MgHgS₂ in P-4m2, tetragonal | PBE | hole mass (harmonic mean over directions) 0.362 m_e | shear modulus (Hill average) 17.38 GPa | Young's modulus (Hill average) 46.97 GPa | elastic constant C11 83.84 GPa | elastic constant C12 31.42 GPa
B2NP in P-6m2 | r2SCAN+rVV10 (remark: without LO-TO splitting) | top optical phonon 1366 cm⁻¹
Hf₃Si₃N₈ in R3, rhombohedral | PBEsol (remark: doubtful) | mean electron mass 1.01 electron masses
Co₂Au₃In₃ in P3m1, trigonal, uniaxial [0001] strain of +3% | rVV10 | lattice constant a 3.864 Å | lattice constant c 13.33 Å | density 10.14 g/cm³ | mean distance to the nearest neighbour 2.651 Å | shortest distance from Au to its first shell of neighbours 2.487 Å | longest distance from Au to its first shell of neighbours 3.128 Å
Hf3SiO8 in Immm, -1.5% biaxial strain in the (100) plane | HSE06@PBE | theoretical smallest direct gap 4.636 eV
Ge₂Al₂O₅ in P-3m1, trigonal | MACE-MPA-0 (machine-learned potential) (remark: doubtful: it includes the strain energy of another functional's geometry) | energy of formation -1.91 eV per atom
MgCu₃S₂Se₂ in P3m1, trigonal | PBEsol | lowest optical phonon at the zone centre (negative if imaginary) 37.18 cm⁻¹
InGaAsSb in R3m, rhombohedral, P = 6 GPa | PBE (remark: without LO-TO splitting) | top optical phonon 260 cm⁻¹
Ti₃CN₂ in P2₁/m, monoclinic, ε_biax = -2% in the (001) plane | GFN1-xTB (tight binding) | energy relative to the unstrained cell 10.18 meV/atom | mean in-plane stress, positive in tension -9.374 GPa
MoS₂ in R3m, rhombohedral, fixed MoSe₂ cell | HSE06@PBE | theoretical band gap 1.04 eV
cubic BaTiO3 in Pm-3m, -2% biaxial strain in the (111) plane | PBE | volume 12.7 Å³ per atom [experiment: unstrained BaTiO3 (Pm-3m): volume = 12.89 Å³/atom (diffraction)]
InAl₅As₆ in P3m1, trigonal, strained +1.2% in shear between [1-100] and [11-20] | PBEsol (remark: doubtful) | mean electron mass 0.32 electron masses
LiInO₂ in I4₁/amd, tetragonal, ε_biax = -3% in the (001) plane | PBEsol | lowest optical phonon at the zone centre (negative if imaginary) 129.6 cm⁻¹ | mean electronic relative permittivity 4.227 | long-wavelength refractive index (mean over directions) 2.056 | birefringence (extraordinary less ordinary index) 0.023
Pt4GeV in P-6m2, +1.2% biaxial strain in the (0001) plane | AM05 | density of states within about 0.2 eV of the Fermi level 0.935 states/eV per atom | spin polarisation near the Fermi level 23.20 % | largest spin moment on one atom 0.821 μB | energy relative to the unstrained cell 5.404 meV/atom | mean in-plane stress, positive in tension 4.977 GPa
Sr₂SnTiO₆ in Fm-3m, cubic, P = 10 GPa | PBEsol | volume 12.0 Å³ per atom
Ba₂TiSnO₆ in P4/mmm, tetragonal, P = 3 GPa | rigid-ion Morse (force field) | volume 13.2 Å³ per atom
WSSe in P-3m1, trigonal, (0001) in-plane biaxial strain of +2.4%, no out-of-plane cell relaxation | PBE+D3(BJ) | energy relative to the unstrained cell 16.83 meV/atom | mean in-plane stress, positive in tension 5.867 GPa
MoSSe in P-6m2, hexagonal, uniaxial [11-20] strain of +2% | LDA | mean electron mass 0.62 electron masses
CdI2-type PtSe₂ | r2SCAN+rVV10 (remark: doubtful: it relaxed to a cell whose proportions differ from the given one's by over 8%) | density of states within about 0.2 eV of the Fermi level 0.113 states/eV per atom
GeSi₂N₄ in Cc, monoclinic, ε_biax = -0.5% in the (010) plane | PBE | energy relative to the unstrained cell 0.941 meV/atom | mean in-plane stress, positive in tension -2.403 GPa
CrNbS4, sheet | PBEsol (remark: not the ground state) | density of states within about 0.2 eV of the Fermi level 0.541 states/eV per atom | spin polarisation near the Fermi level 37.24 % | largest spin moment on one atom 2.396 μB
Zn6SeS2Te3 in P31m, -0.8% biaxial strain in the (0001) plane | HSE06@PBE | theoretical smallest direct gap 1.181 eV
Fe₃CoB₄ in Imm2, orthorhombic | PBE | energy of formation -0.38 eV per atom
ZrSnS₄, atomically thin sheet, +1.6% in-plane uniaxial strain perpendicular to the shortest lattice vector | HSE06@PBE | theoretical smallest direct gap 1.801 eV
Mn₂FeCo in Immm, orthorhombic, ε_biax = +0.8% in the (001) plane | PBEsol | volume 10.8 Å³ per atom
CrFeBSb in Pmn2₁, orthorhombic | PBE+D2 (remark: doubtful: it includes the strain energy of another functional's geometry) | energy of formation 0.20 eV per atom
Mg₂CdHg₃O₆ in R3, rhombohedral, ε_biax = -1% in the (0001) plane | HSE06+D3(BJ) (remark: doubtful: it includes the strain energy of another functional's geometry) | energy relative to the unstrained cell -0.222 meV/atom
YAlN₂ in R3m, rhombohedral | PBEsol | density 4.252 g/cm³ | mean distance to the nearest neighbour 1.989 Å | lattice constant a 3.378 Å | lattice constant c 17.06 Å | mean distance from the Y site to its 4 nearest neighbours 2.194 Å
Pb₂Hg₃Zn₃S₈ in P3m1, trigonal | PET-OMAD-S (machine-learned potential) | lowest optical phonon at the zone centre (negative if imaginary) -25.05 cm⁻¹
SiC in Cm, monoclinic, uniaxial [010] strain of -0.8% | MACE-MPA-0 (machine-learned potential) | volume 10.9 Å³ per atom [experiment: unstrained SiC (R3m): volume = 10.36 Å³/atom (diffraction)]
Bi2Te3, sheet | LDA | ionization potential 5.60 eV
ZnSn₃O₄ in P4mm, tetragonal, P = 0.5 GPa | HSE06@PBE | theoretical smallest direct gap 2.286 eV